- orthorhombic BeYKSe3 (Cmcm, #63): HSE06 calculated electronic band gap 2.90 eV
- Hg3HfCl6 (P-1): rev-vdW-DF2 calculated electronic band gap 1.70 eV
- orthorhombic SiNF (Pca2_1, #29): r2SCAN+D4 calculated electronic band gap 6.28 eV
- Bi2Br3Cl3 (P3): r2SCAN+rVV10 calculated electronic band gap 3.48 eV
- rhombohedral TiMgCl6 (R3, #146): DD-r2SCANH calculated electronic band gap 4.63 eV
- PtSe2 (P21/c): r2SCAN+D4 calculated electronic band gap 1.36 eV; vs experiment: PtSe2 (1T, P-3m1): band gap 0.62 eV (film, bilayer, scanning tunneling spectroscopy)
- orthorhombic V2Mg3O8 (Cmce, #64): HSE06 calculated electronic band gap 4.96 eV; vs experiment: optical gap 3.85 eV (fundamental absorption boundary, optical absorption)
- monoclinic InTeCl (C2/m, #12): HSE06 calculated electronic band gap 1.64 eV
- tetragonal AgThSbO (P4/nmm, #129): HSE06 calculated electronic band gap 0.18 eV
- double perovskite InBa2SbO6: DD-r2SCANH with spin-orbit coupling calculated electronic band gap 3.70 eV
- CsICl2 (R-3m): DD-r2SCANH with spin-orbit coupling calculated electronic band gap 4.42 eV
- Mn3SeS2 (P63/mmc): HSE06 calculated electronic band gap 2.39 eV
- cubic Hg4B6O13 (I-43m, #217): r2SCAN calculated electronic band gap 1.65 eV
- monoclinic Si2B3ON5 (Cm, #8): DD-r2SCANH calculated electronic band gap 7.11 eV
- chalcopyrite CuGaS2 (I-42d): DD-r2SCANH with spin-orbit coupling calculated electronic band gap 2.24 eV; vs experiment: band gap 2.43 eV (chalcopyrite)
- orthorhombic TiCa2O4 (Pnma, #62): r2SCAN calculated electronic band gap 4.76 eV
- NaCu4S4 (P-3m1): r2SCAN+rVV10 calculated electronic band gap 0.00 eV
- α-TeO2 (P4_12_12, #92): G0W0 with spin-orbit coupling calculated electronic band gap 4.49 eV; vs experiment: optical gap 3.5 eV
- tetragonal ZnSb2 (I4_1/amd, #141): HSE06 calculated electronic band gap 0.00 eV
- CdNiO3 (R-3): PBE calculated electronic band gap 0.68 eV
- monoclinic LiKSiS3 (P2_1/c, #14): r2SCAN calculated electronic band gap 3.02 eV
- triclinic MoNbKO6 (P1, #1): HSE06 calculated electronic band gap 3.37 eV
- cubic perovskite RbMgF3 (Pm-3m): HSE06 calculated electronic band gap 9.60 eV
- orthorhombic AgCs2Sb (Cmcm, #63): HSE06 calculated electronic band gap 1.74 eV